| Compound | Space group | System | Theory | Calculated smallest direct band-gap energy E<sub>g</sub>,dir [eV] | expt. |
|---|---|---|---|---|---|
| hexagonal GaS | - | based on the r²SCAN-rVV10 crystal structure | DD-RSH-CAM with spin-orbit coupling | 3.26 | smallest direct gap 3.05 eV |
| wulfenite (PbMoO<sub>4</sub>) | - | - | BLYP | 3.02 | - |
| chalcopyrite AgFeSe<sub>2</sub> | - | - | HSE06 | 1.82 | - |
| Tl<sub>3</sub>VS<sub>4</sub> (thallium vanadium sulfide) | I-43m | - | rVV10 | 1.88 | band gap 1.76 eV (cubic, photoconductivity) |